| compound | space group | case | theory | remark | result | experimental value |
|---|---|---|---|---|---|---|
| GeBi2Te4 | - | sheet, +1% biaxial strain in its plane | DFT-HSE06 | doubtful | ionization energy 4.85 eV | - |
| tetragonal ZrO2 | - | -4.5% biaxial strain in the (100) plane | GW (G0W0@PBE) | - | theoretical smallest direct gap 5.288 eV | ZrO2 (tetragonal, P42/nmc): smallest direct gap 5.87 eV (film, nanostructure, 5 nm layers in Al2O3 nanolaminate, Al2O3 absorption subtracted, optical transmission and reflection) |
| MgMnTe2 | Cm, No. 8 | +2.25% uniaxial strain along [001], other dimensions held | SevenNet-l3i5 (machine-learned potential) | - | energy relative to the unstrained cell 3.388 meV/atom; uniaxial stress, positive in tension 1.414 GPa | - |
| Sr2RuSnO6 | P4/mbm, No. 127 | - | DFT-PBE | doubtful | volume 13.2 Å³ per atom | - |
| MgNb2O6 | P4_2/mnm, No. 136 | - | DFT-PBEsol | - | lattice constant a 4.723 Å; lattice constant c 9.150 Å; density 4.981 g/cm³; mean distance to the nearest neighbour 1.986 Å; shortest distance from Nb to its first shell of neighbours 1.970 Å; longest distance from Nb to its first shell of neighbours 1.990 Å | MgNb2O6 (columbite, Pbcn): density 5.04 g/cm³ |
| Cs2HfCl6 | Fm-3m | - | DFT-PBEsol | doubtful | electron effective mass 1.82 electron masses | - |
| MgIn2GeO6 | P4/mmm, No. 123 | - | revPBE | - | density of states within about 0.2 eV of the Fermi level 0.249 states/eV per atom | - |
| orthorhombic ZnGeN2 | Pna2_1, No. 33 | -1.5% uniaxial strain along [010] | DFT-PBE | - | volume 11.7 Å³ per atom | unstrained ZnGeN2 (Pna21): volume 11.40 Å³/atom (diffraction) |
| CoSe | P63mc | at 3 GPa | DFT-PBE | - | density of states within about 0.2 eV of the Fermi level 0.922 states/eV per atom; mean Fermi velocity 3.433 10⁵ m/s; enthalpy relative to the P63/mmc structure 151.4 meV/atom | - |
| TiTaRu2 | Fm-3m, No. 225 | - | DFT-PBE | - | formation energy -0.53 eV per atom | - |
| monoclinic WO3 | P21/c | +4.5% biaxial strain in the (001) plane, other dimensions held | DFT-PBE | - | mean distance to the nearest neighbour 1.805 Å; shortest distance from O to its first shell of neighbours 1.787 Å; longest distance from O to its first shell of neighbours 2.163 Å | - |
| CaMg2Sb2 | P-3m1, No. 164 | +1.2% biaxial strain in the (10-10) plane | PET-MAD-S 1.6 (machine-learned potential) | - | volume 28.9 Å³ per atom | unstrained CaMg2Sb2 (P-3m1): volume 28.51 Å³/atom (diffraction) |
| Al8AsP3Sb4 | R3m, No. 160 | - | DFT-PBEsol | - | volume 25.0 Å³ per atom | - |
| ordered In0.5Ga0.5As | R-3m, No. 166 | - | DFT-PBE | - | theoretical band gap 0.00 eV | In0.5Ga0.5As (alloy): band gap 0.8 eV (polycrystal, 100 K, direct, n = 5e16 to 2.5e18 cm-3, photoconductivity) |
| BiTiO3 | Pm-3m, No. 221 | - | PET-OMat-S (machine-learned potential) | without LO-TO splitting | highest zone-center phonon 485 cm⁻¹ | - |
| Lu | P63/mmc | at 6 GPa | DFT-PBE | doubtful | mean Fermi velocity 3.152 10⁵ m/s | - |